We ran DFT (PBE) on rhombohedral BaTiO3 in R3m (-1% uniaxial strain along [0001]) and found that its calculated smallest direct gap is 2.950 eV. When unstrained BaTiO3 (tetragonal, P4mm) is measured, the smallest direct gap is 3.13 eV (single crystal, 298 K, from k^2 extrapolation, optical absorption edge).
When Y$_2$Sc$_2$InN$_5$ in R3m, #160 (-2.25% uniaxial strain along [0001]) is calculated with PET-OMAD-S (machine-learned potential), the energy relative to the unstrained cell is 6.160 meV/atom and the uniaxial stress, positive in tension is -6.798 GPa.
When ordered Hf$_{0.5}$Zr$_{0.5}$O$_2$ in R$\bar{3}$m, #166 (at 1.5 GPa) is calculated with AM05, the hole mass (harmonic mean over directions) is 0.701 m_e.
We ran optB88-vdW on ordered In$_{0.5}$Ga$_{0.5}$S$_{0.25}$Se$_{0.75}$ in P3m1, #156 (-1% biaxial strain in the (0001) plane) and found that its calculated smallest direct gap is 0.675 eV.
When ordered Hf$_{0.5}$Ti$_{0.5}$Si in P2$_1$/m, #11 (+2.4% biaxial strain in the (001) plane, other dimensions held) is calculated with DFT (r2SCAN), the mean distance to the nearest neighbour is 2.575 Å, the shortest distance from Hf to its first shell of neighbours is 2.704 Å and the longest distance from Hf to its first shell of neighbours is 2.849 Å.
We ran PET-MAD-S 1.6+D3(BJ) (machine-learned potential) on ZnSe (zinc monoselenide) in P4/nmm, #129 (+3% biaxial strain in the (001) plane, other dimensions held) and found that its energy relative to the unstrained cell is 10.64 meV/atom and its mean in-plane stress, positive in tension is 2.389 GPa.
When HfZr$_2$GeO$_8$ in I$\bar{4}$, #82 (+1% biaxial strain in the (001) plane) is calculated with DFT (PBEsol), the volume is 11.0 Å³ per atom.
We ran PET-MAD-S 1.6 (machine-learned potential) on Ta2NbN3 in P-6 (-2% biaxial strain in the (10-10) plane) and found that its volume is 11.2 Å³ per atom.
When LiI (lithium iodide) in I4/mmm, #139 is calculated with DFT (LDA) (remark: without LO-TO splitting), the highest zone-center phonon frequency is 268 cm⁻¹. As measured, LiI (Fm-3m) has a highest zone-centre phonon of 144 cm⁻¹ (film, far-infrared transmission).
When Mg$_3$GeO$_4$ in Cm, #8 is calculated with r2SCAN+rVV10, the volume is 10.6 Å³ per atom.
We ran DFT (r2SCAN) on SnGe$_4$Si$_7$ in Cm, #8 and found that its calculated band gap is 0.40 eV.
We ran DFT (PBEsol) on Sc$_3$Ga$_5$BAl$_3$N$_{12}$ in P31m, #157 (-3% biaxial strain in the (10-10) plane) (remark: without LO-TO splitting) and found that its highest zone-center phonon frequency is 846 cm⁻¹.
We ran WC on LaFeO$_3$ (lanthanum iron oxide) in R$\bar{3}$c, #167 (spins ferromagnetic) and found that its density of states within about 0.2 eV of the Fermi level is 0.567 states/eV per atom, its spin polarisation near the Fermi level is -61.27 % and its largest spin moment on one atom is 2.486 μB. When LaFeO3 (orthorhombic perovskite, Pnma) is measured, the ordered moment is 3.9 μB (for Fe).
We ran PET-OMAD-S (machine-learned potential) on wurtzite indium monophosphide in P6$_3$mc, #186 and found that its bulk modulus is 64 GPa. Experiment gives InP (F-43m) a bulk modulus of 71.1 GPa.
When Nb$_2$Cu$_3$Ag in R$\bar{3}$m, #166 is calculated with DFT (PBE), the calculated band gap is 0.00 eV.
We ran hybrid DFT (HSE06) on NaCl-type stannous telluride and found that its calculated band gap is 0.23 eV. Measurements on it find a band gap of 0.3 eV (NaCl type).
We ran DFT (PBEsol) on GaAlNAs in P3m1, #156 (+2% biaxial strain in the (0001) plane, other dimensions held) and found that its density of states within about 0.2 eV of the Fermi level is 0.136 states/eV per atom, its energy relative to the unstrained cell is 8.303 meV/atom, its mean in-plane stress, positive in tension is 3.814 GPa and its mean Fermi velocity is 3.765 10⁵ m/s.
We ran PBE+D3(BJ) on VPtSSe3 in P3m1 (-4.5% biaxial strain in the (0001) plane) (remark: doubtful: the average over energy may be far from the value at the Fermi level itself, and can even change the other way) and found that its density of states within about 0.2 eV of the Fermi level is 0.469 states/eV per atom.
We ran DFT (r2SCAN) on BaAu$_2$ in P6/mmm, #191 and found that its density of states within about 0.2 eV of the Fermi level is 0.287 states/eV per atom and its mean Fermi velocity is 7.233 10⁵ m/s.
When rock-salt stannous selenide in Fm$\bar{3}$m, #225 (+2% biaxial strain in the (001) plane) is calculated with DFT (PBE), the calculated band gap is 0.00 eV. In the lab, unstrained SnSe (orthorhombic distorted rock salt) shows a band gap of 0.9 eV (300 K, indirect).
When NaBiHf2O6 in I-42m is calculated with DFT (PBEsol), the formation energy is -2.74 eV per atom.
We ran DFT (LDA) on CdZnS2 in Cm (+0.5% uniaxial strain along [001]) and found that its volume is 21.4 Å³ per atom.
We ran revPBE on Ni4HCl in P2/m and found that its formation energy is 0.23 eV per atom.
We ran DFT (PBE) on WSiO4 in F-43m and found that its density of states within about 0.2 eV of the Fermi level is 0.874 states/eV per atom.